HfSn5C6 (P31m, No. 157); DFT-PBE; average volume per atom: 16.4 Å³/atom
Ba2SrHf2TiO9 (Cmmm, No. 65); DFT (r2SCAN); average volume per atom: 13.7 Å³/atom
VW2Ge2Si4 (Fmmm, No. 69); PET-MAD-S 1.6 (machine-learned potential); average volume per atom: 13.7 Å³/atom
InAlGaAs3 (C2221, No. 20); DFT-PBEsol; average volume per atom: 24.5 Å³/atom
SrCaTiMnO6 (Pmmm); SevenNet-l3i5+D3(BJ) (machine-learned potential); average volume per atom: 11.4 Å³/atom
LaOI (P4/nmm, No. 129); vdW-DF-cx; average volume per atom: 25.6 Å³/atom; vs experiment: volume 26.12 Å³/atom (diffraction)
GaAl2P3 (P3m1, No. 156); DFT (LDA); average volume per atom: 19.9 Å³/atom
Na2H6SeSO10 (P1); r2SCAN+D4; average volume per atom: 10.9 Å³/atom
GaAlSb2 (P3m1, No. 156); SevenNet-l3i5 (machine-learned potential); average volume per atom: 30.0 Å³/atom
Zn3CdS2SeTe (Cm); Stillinger-Weber (force field); average volume per atom: 23.9 Å³/atom
gamma-Ni; DFT-PBE; average volume per atom: 10.8 Å³/atom; vs experiment: volume 10.94 Å³/atom (293 K, diffraction)
BaSnF6 (R-3, No. 148); PET-OMat-S (machine-learned potential); average volume per atom: 15.8 Å³/atom
Sb2Te3 (Immm, No. 71); PET-MAD-S 1.6 (machine-learned potential); average volume per atom: 31.9 Å³/atom; vs experiment: Sb2Te3 (R-3m): volume 31.24 Å³/atom (diffraction)
In4GaP5 (Cm, No. 8); DFT-PBE; average volume per atom: 25.3 Å³/atom
wurtzite AlN (P63mc, No. 186); PBE+D3(BJ); average volume per atom: 10.4 Å³/atom; vs experiment: volume 10.43 Å³/atom (diffraction)
Na3LiCr2O8 (Amm2, No. 38); DFT-PBEsol; average volume per atom: 13.2 Å³/atom
TiO2 (Pnma, No. 62); MACE-MPA-0 (machine-learned potential) (remark: doubtful); average volume per atom: 17.3 Å³/atom; vs experiment: TiO2 (P42/mnm): volume 10.39 Å³/atom (diffraction)
AlIn3P2Sb2 (Fmm2, No. 42); PET-MAD-S 1.6 (machine-learned potential); average volume per atom: 28.6 Å³/atom
Ca3SiGe5 (R3, No. 146); PET-OMat-S (machine-learned potential); average volume per atom: 23.3 Å³/atom
Ag4AuCuSn6 (R-3, No. 148); DFT-PBEsol; average volume per atom: 21.8 Å³/atom
Sn2SbBr (P-6m2); PET-OMAD-S (machine-learned potential); average volume per atom: 30.8 Å³/atom
t-ZrO2; DFT-PBE; average volume per atom: 11.6 Å³/atom; vs experiment: volume 11.16 Å³/atom (diffraction)
SiGe3O8 (P3m1, No. 156); DFT-PBE; average volume per atom: 20.3 Å³/atom
Hg3S2Se (Cm, No. 8); DFT-PBE; average volume per atom: 28.3 Å³/atom
InBPSb (P3m1); PET-OMat-S (machine-learned potential); average volume per atom: 22.3 Å³/atom
ZnTiO3 (Pna21); DFT (r2SCAN); average volume per atom: 10.0 Å³/atom
Sc4AlInN6 (Cm, No. 8); MACE-MPA-0 (machine-learned potential); average volume per atom: 11.2 Å³/atom
RhTe2 (Pnnm, No. 58); DFT-PBEsol; average volume per atom: 23.7 Å³/atom; vs experiment: RhTe2 (Pa-3): volume 22.27 Å³/atom (diffraction)
AlGaMgO4 (Imma, No. 74); DFT-PBEsol; average volume per atom: 10.0 Å³/atom
In2GeSiO7 (Cm, No. 8); MACE-MPA-0 (machine-learned potential); average volume per atom: 12.9 Å³/atom
ScB2N3 (C2/m, No. 12); PET-OMAD-S (machine-learned potential); average volume per atom: 8.8 Å³/atom
Pb2ZrHfO6 (Pmm2, No. 25); DFT-PBEsol; average volume per atom: 14.3 Å³/atom